DFT results

Task: estimate the RPA, on RPBE's structures result for the (0001) face of Ti2PtB3 (P-3m1) (sites: 1).
Answer: ΔE_H* (RPA) 0.05 eV, adsorption energy of OH in the random phase approximation 0.74 eV and RPA adsorption energy of H relative to that of OH -0.69 eV

Task: estimate the r²SCAN result for K2Ge2O5 (P2_1/c).
Answer: rigidity modulus 20 GPa and elastic modulus (E) 50 GPa

Task: estimate the r2SCAN+rVV10 result for the (010) face of Cs3BC7 (C222_1).
Answer: surface energy σ 0.11 J/m²

Task: estimate the r²SCAN result for YNiP2 (I-4m2).
Answer: mean atomic volume 16.6 Å3/atom

Task: estimate the vdW-DF3-opt2 result for RbPb2I4Br (I4/mcm).
Answer: formation energy per atom -0.93 eV per atom

Q: What does r²SCAN give for Ac4CdP4Te (P3m1)?
A: The calculated electronic band gap is 0.55 eV.

Q: What does r²SCAN give for SrLaTa4N8 (Amm2)?
A: The ρ is 10.14 g/cm^3, the atomization energy per atom is 6.79 eV per atom and the total DOS at the Fermi energy is 0.072 per eV per atom.

Task: estimate the r²SCAN result for the (10-14) surface of Al4C3 (R-3c).
Answer: IP 3.55 eV

Task: estimate the r²SCAN result for SrLaAlTiO6 (F-43m).
Answer: mean atomic volume 11.3 Å3/atom

Q: What does r2SCAN+rVV10 give for α-SrSiO3 (C2/c)?
A: The K0 is 83 GPa.
When SrSiO3 (Pm-3m) is measured, the bulk modulus is 211 GPa (diamond-anvil cell P-V data).

Task: estimate the r2SCAN+rVV10 result for Sc7IrBr12 (R-3).
Answer: mean atomic volume 26.8 Å3/atom

Q: What does HSE06 give for TaNi2TeSe (Pnma)?
A: The calculated electronic band gap is 0.00 eV.